GaLiC₄N₄ in P4̄3m by PBEsol (remark: doubtful) -> directional harmonic mean hole mass ⟨1/mh*⟩⁻¹ 3.247 m_e
AlCu₂Pt in P4/mmm by PBEsol -> calculated band gap Eg 0.00 eV
MoV₂O₈ in Cmm2 by HSE06 -> calculated band gap Eg 2.06 eV
In₂GaFe₃ in P4/mmm by PBEsol -> cell volume per atom 14.4 Å3/atom
Hf2ZrSn2Se10 in P-3m1 by HSEsol -> calculated direct gap Eg,dir 1.605 eV
LaSO in Cmce by r2SCAN -> largest S–ligand distance in the first coordination shell 2.093 Å
Sn₂AgSb in R3̄m by MS0 -> DOS within ~0.4 eV of EF 0.452 states/eV per atom
Pd₃Mn in P6₃/mmc by HSE06 -> cell volume per atom 15.2 Å3/atom; vs measured: Pd3Mn (I4/mmm): volume = 14.83 Å³/atom (diffraction)
Zr₃HfO₈ in I4̄2m, -0.75% isotropic strain within the (100) plane by DD-RSH-CAM -> calculated direct gap Eg,dir 6.817 eV, median of the optical transition energies 11.18 eV
GaNiSc₂ in P4/mmm by MACE-MPA-0 (machine-learned potential) (remark: without LO-TO splitting) -> highest-frequency Γ mode without LO–TO splitting 209 cm-1
AlCu₂Ti in Fm3̄m by AM05 -> formation energy from the elements -0.31 eV per atom
In₃Al₃Ga₄P₄Sb₆ in Cm, external pressure of 1.5 GPa by r2SCAN -> cell volume per atom 26.4 Å3/atom
TaSn₂ScO₆ in P4/mmm by LDA (remark: doubtful) -> directional harmonic mean hole mass ⟨1/mh*⟩⁻¹ 0.410 m_e
LiNi₅P in P4/mmm by LDA+SOC -> net magnetization 0.00 μ_B/atom
δ-SnAu in P6₃/mmc, +2% isotropic strain within the (0001) plane by LAK -> DOS within ~0.2 eV of EF 0.338 states/eV per atom, Fermi velocity averaged over the Fermi surface 11.64 10⁵ m/s, strain-induced change in total energy 5.307 meV/atom, avg. in-plane stress (+ = tension) 1.699 GPa
InAuPd₄ in C2/m by r2SCAN -> a 8.930 Å, lattice parameter b 3.950 Å, c lattice constant 5.773 Å, mass per unit volume 12.67 g/cc, mean nearest-neighbour (NN) spacing 2.816 Å, lattice parameter β (conventional cell) 108.4 deg
C18H4Cl4As4S4 in P-1, -1.5% uniaxial strain along [001] by r2SCAN+D4 (remark: doubtful) -> directional harmonic mean hole mass ⟨1/mh*⟩⁻¹ 2.443 m_e
Zr2Pt2Se5Te3 in P3m1 by OFR2 -> DOS within ~0.4 eV of EF 0.314 states/eV per atom
La4Co4AlGa in C2, on the lattice of La4Ru4AlGa by PBEsol -> DOS within ~0.2 eV of EF 0.908 states/eV per atom
Ga₄Sb₃As₇ in R3 by MACE-MPA-0 (machine-learned potential) (remark: without LO-TO splitting) -> highest-frequency Γ mode without LO–TO splitting 224 cm-1
NbTaC₂ in C2/m, C2/m ordered phase by SCAN (remark: doubtful: it includes the strain energy of another functional's geometry) -> total-energy difference E − E(ordered Cm) 1.123 meV/atom
Cu2CdSiS4 in I-42m by BLYP -> me* 0.15 m_e
AlPt₄Ti₅ in P4/mmm by r2SCAN (remark: doubtful: the cell is unstable against strain in DFT) -> C11 176.6 GPa, C12 217.9 GPa, C13 134.6 GPa, C33 297.5 GPa, C44 63.16 GPa
IrSn2 in Fm-3m, +1.6% biaxial strain in the (001) plane, other dimensions held by r2SCAN -> DOS within ~0.2 eV of EF 0.433 states/eV per atom, Fermi velocity averaged over the Fermi surface 7.689 10⁵ m/s, strain-induced change in total energy 9.188 meV/atom, avg. in-plane stress (+ = tension) 4.194 GPa
Ir₂ZrSiGe in I4mm, -4.5% [001] uniaxial strain by r2SCAN -> cell volume per atom 15.8 Å3/atom
Ti₂WSiC₄ in P3m1 by LDA -> DOS within ~0.2 eV of EF 0.333 states/eV per atom
MgCoSn in P4/nmm, on the lattice of MgCoGe by HSE06 -> calculated band gap Eg 0.00 eV
Os₂NpSi₂ in I4/mmm by PBEsol -> DOS within ~0.2 eV of EF 2.087 states/eV per atom, DOS spin polarization near EF 72.60 %, largest on-site spin moment 3.256 μ_B
Li3UO4 in I4/mmm by PBEsol+U+SOC -> net magnetization 0.10 μ_B/atom
WN in Pnma by PBEsol -> cell volume per atom 10.0 Å3/atom; vs measured: WN (P-6m2): volume = 10.23 Å³/atom (diffraction)
RbLiMoO4 in P31c, -0.5% biaxial strain in the (0001) plane by PBEsol -> calculated band gap Eg 4.53 eV
BiCaSe₂Br in C2/m, +1.5% isotropic strain within the (001) plane by N12 -> me* 0.29 m_e